Simulation summary

| compound | space group | method | remark | ΔE_f [eV atom⁻¹] | observed |
|---|---|---|---|---|---|
| monoclinic ordered Hf₀.₂₅Zr₀.₇₅SeTe | Cm, no. 8 | r2SCAN+D3(BJ) | - | -1.3 | - |
| C15 LaCo₂ | - | r2SCAN+rVV10 | - | 0.1 | - |
| LiMnCl3 | R-3 | HSE | doubtful: it includes the strain energy of another functional's geometry | -1.7 | - |
| monoclinic ordered Hf₀.₅Zr₀.₅SSe | P2₁/m, no. 11 | MS1 | doubtful: it includes the strain energy of another functional's geometry | -1.5 | - |
| tetragonal CuAu₃In₈ | P422, no. 89 | HSE | - | -0.2 | - |
| trigonal Ba₆Mg₆AsP₅H₆ | P31m, no. 157 | HSE | - | -0.9 | - |
| OsTe2 | Pnnm | MACE-MPA-0 (machine-learned potential) | - | -0.1 | - |
| hexagonal Sc₄As₃Te | P6₃/mmc, no. 194 | r²SCAN | - | -1.6 | - |
| Ga5Al3N7P | P3m1 | SevenNet-0 (machine-learned potential) | - | -0.7 | - |
| tetragonal La₂InGe₂ | P4/mbm, no. 127 | MACE-MPA-0 (machine-learned potential) | - | -0.8 | - |
| hexagonal Fe₃Co₇ | P6̄m2, no. 187 | GGA-PBEsol | doubtful | 0.0 | - |
| monoclinic Co₂Cu₂In₂BiSb | Pm, no. 6 | PET-OMat-S (machine-learned potential) | - | 0.1 | - |
| orthorhombic InI₂ | Pnna, no. 52 | GGA-PBEsol | - | -0.7 | - |
| tetragonal Zr₅AgIn₄ | P4/mmm, no. 123 | MACE-MPA-0 (machine-learned potential) | - | -0.3 | - |
| trigonal Pd₃AgCuAu₃In₄ | P3m1, no. 156 | r²SCAN | - | -0.3 | - |
| orthorhombic ScIn₃Cr₂O₁₂ | Amm2, no. 38 | LAK | doubtful: it includes the strain energy of another functional's geometry | -2.1 | - |
| orthorhombic HfZr₂Rh₃ | Immm, no. 71 | PET-OMAD-S (machine-learned potential) | - | -0.8 | - |
| monoclinic Ti₃Si₂Ge₄ | C2, no. 5 | GGA-PBEsol | - | -0.5 | - |
| ilmenite CdTiO3 | R-3 | r²SCAN | doubtful: two programs disagree under PBEsol | -2.6 | formation enthalpy = -1231 kJ/mol (298 K, Barin's thermochemical tables) |
| Pb4TeSe3 | C2/m | PET-OMAD-S (machine-learned potential) | - | -0.4 | - |
| monoclinic Ba₄Au₃ | C2/m, no. 12 | PBEsol+D3(BJ) | doubtful: it includes the strain energy of another functional's geometry | -0.4 | - |
| Nb3S4 | P63/m | r²SCAN | - | -1.3 | - |
| tetragonal MgSc₄Zr | P4/mmm, no. 123 | r²SCAN | - | 0.0 | - |
| rhombohedral La₂Y₂Zn₃Ga | R3m, no. 160 | r²SCAN | - | -0.4 | - |
| CaO2 | Pna21 | GGA-PBEsol | - | -2.1 | CaO2 (tetragonal, I4/mmm): formation enthalpy = -659 kJ/mol, or -2.28 eV/atom |
| monoclinic Cu₈Ti₂Pt | C2/m, no. 12 | PET-OMat-S (machine-learned potential) | - | -0.1 | - |
| rhombohedral TiV₂NiSi₂ | R3̄m, no. 166 | r2SCAN+rVV10 | doubtful: it includes the strain energy of another functional's geometry | -0.1 | - |
| monoclinic ordered Co₃Al₁.₅Ga₂.₅ | Pm, no. 6 | N12 | doubtful: it includes the strain energy of another functional's geometry | -0.5 | - |
| PdPt5Cu4 | P2/m | PET-OMat-S (machine-learned potential) | - | -0.1 | - |
| Ti2Ge | P63/mmc | r2SCAN-L | doubtful: it includes the strain energy of another functional's geometry | -0.5 | - |
| monoclinic ordered Ba₀.₇₅Sr₀.₂₅AgAs₀.₅Sb₀.₅ | Cm, no. 8 | GGA-PBEsol | - | -0.8 | - |
| rhombohedral ordered Cd₀.₈Zn₀.₂Se₀.₄Te₀.₆ | R3m, no. 160 | AM05 | doubtful: it includes the strain energy of another functional's geometry | -0.4 | - |